HSE06 run on MnHgS2 in P3m1, fixed CdHgS2 cell finished: magnetic moment = 1.25 Bohr magnetons per atom
HSE06 run on Co6ZnGaGe4 in P6/mmm (remark: doubtful: the cells may be in different spin or electronic states, so their differences needn't come from the stated change) finished: magnetic moment = 0.28 Bohr magnetons per atom
PBEsol run on CsCl-type MnZn finished: magnetic moment = 1.39 Bohr magnetons per atom
PBEsol run on NiAgCu3 in R3m finished: magnetic moment = 0.04 Bohr magnetons per atom
r2SCAN-L run on VAuAl in P63/mmc (remark: not the ground state) finished: magnetic moment = 0.84 Bohr magnetons per atom
r²SCAN run on Y6Co4NiPd in I4/mmm, -2.4% uniaxial deformation along [100] finished: magnetic moment = 0.19 Bohr magnetons per atom
HSE06 run on SmIrPt in Imma finished: magnetic moment = 1.75 Bohr magnetons per atom
r2SCAN+SOC run on Pd3FeCu2 in P4/mmm finished: magnetic moment = 0.66 Bohr magnetons per atom
r2SCAN+rVV10 run on CrAu5 in Cmmm finished: magnetic moment = 0.00 Bohr magnetons per atom
PBEsol run on Cr2MoFe6Si3 in Immm finished: magnetic moment = 0.48 Bohr magnetons per atom
rev-vdW-DF2 run on Ba2CrNbO6 in Fm-3m (remark: not the ground state) finished: magnetic moment = 0.30 Bohr magnetons per atom
OFR2 run on ZrCr2 in Fd-3m, fixed NbCr2 cell finished: magnetic moment = 0.00 Bohr magnetons per atom
vdW-DF-cx run on Co2CrSe4 in P-42m, fixed Co2CrS4 cell finished: magnetic moment = 0.23 Bohr magnetons per atom
MVS run on Fe3Si (triiron silicide) in Fm-3m, -2.4% uniaxial deformation along [001] finished: magnetic moment = 1.79 Bohr magnetons per atom [experimental value: unstrained Fe3Si (Fm-3m): saturation moment per atom 1.2 μB (saturation magnetization)]
TASK run on thortveitite-type manganese(II) pyroarsenate (remark: not the ground state) finished: magnetic moment = 0.91 Bohr magnetons per atom
LDA+U run on FeAuF6 in R-3, +1.6% equibiaxial strain in (10-10) finished: magnetic moment = 0.38 Bohr magnetons per atom
HISS run on Mn2VO4 in C2/m, on the lattice of Zn2VO4 finished: magnetic moment = 1.57 Bohr magnetons per atom
PBEsol+SOC run on Hf2Zr3VN6 in P-62m finished: magnetic moment = 0.06 Bohr magnetons per atom
vdW-DF2 run on AlB2-type chromium diboride in P6/mmm, +2.25% equibiaxial strain in (11-20) finished: magnetic moment = 0.58 Bohr magnetons per atom
r²SCAN run on Co2AgAl in P3m1, -1% uniaxial deformation along [1-100] finished: magnetic moment = 0.91 Bohr magnetons per atom
r²SCAN run on CoFe2Cu2 in P2/m finished: magnetic moment = 1.53 Bohr magnetons per atom
r2SCAN+rVV10 run on ScCoPdIn in F-43m finished: magnetic moment = 0.29 Bohr magnetons per atom
LDA run on Sr2IrBiO6 in P-1 (remark: not the ground state) finished: magnetic moment = 0.08 Bohr magnetons per atom
BEEF-vdW run on NiAs-type chromium monotelluride finished: magnetic moment = 2.00 Bohr magnetons per atom [experimental value: saturation moment per atom 1.2 μB (hexagonal pyrrhotite structure, 0 K)]